r2SCAN+U gives W₂FeLiO₈ (space group C2/c, No. 15) a volume of 10.9 Å³ per atom. In the lab, it shows a volume of 10.78 Å³/atom (diffraction).
r2SCAN+rVV10 gives BeSr₃O₄ (space group P4̄3m, No. 215) a volume of 16.4 Å³ per atom.
HSE06 gives Pd3BrCl5 (space group P-1) a theoretical band gap of 2.16 eV.
an independent-particle absorption spectrum (r2SCAN+rVV10, shifted to HSE06's gap) gives Cu3PSeS3 (space group Pmn21) (gap: HSE06, wavelength: 589, thickness: 500) a theoretical height of the onset of absorption above the band gap of 0.21 eV, a refractive index at 589 nm of 3.37 and a birefringence at 589 nm of 0.082.
r2SCAN linear response predicts that HfFe₅S₈ (space group R3̄m, No. 166) has a magnon bandwidth by linear response of 116 meV, a Curie-Weiss temperature by linear response of -926 K and a mean-field Curie temperature by linear response of 689 K.
r2SCAN gives Na2BiAuO4 (space group C2/m) a volume of 15.1 Å³ per atom.
HSE06 gives Mg₂Rb₃Cl₄F₇ (space group I4/mmm, No. 139) a theoretical least direct gap of 4.24 eV.
r2SCAN predicts that Na3ZnNi4O8 (space group P2/m) has a volume of 9.6 Å³ per atom.
r2SCAN predicts that Be₂Re₃Si₄ (space group C2, No. 5) has a volume of 12.1 Å³ per atom.
r2SCAN predicts that Nb₃Cr₂Na₅O₁₀ (space group R3m, No. 160) has a density of 5.13 g/cm³ and a cohesive energy of 5.38 eV/atom.
diffusion Monte Carlo on cohesion (with LDA's fixed nodes, against r2SCAN) predicts that sodium diselenide (Na₂Se₂) (space group P6₃/mmc, No. 194) has a correction by diffusion Monte Carlo to the cohesive energy of 0.06 eV per atom.
r2SCAN+rVV10 predicts that CuMnSeI (space group P4/nmm) has a density of 5.44 g/cm³, an energy above competing phases of 76 meV/atom and a cohesive energy of 3.46 eV/atom.
HSE06 predicts that MoCa₂SrO₆ (space group R3, No. 146) has a theoretical least direct gap of 4.08 eV.
r2SCAN gives Re4CoOsIr2 (space group Amm2) a volume of 13.9 Å³ per atom.
r2SCAN+U predicts that vanadium dichloride (VCl₂) (space group Fd3̄m, No. 227) has a volume of 22.5 Å³ per atom.
r2SCAN predicts that MnLi₄OCl₄ (space group Cm, No. 8) has a density of 2.53 g/cm³, an energy above competing phases of 40 meV/atom and a cohesive energy of 3.75 eV/atom.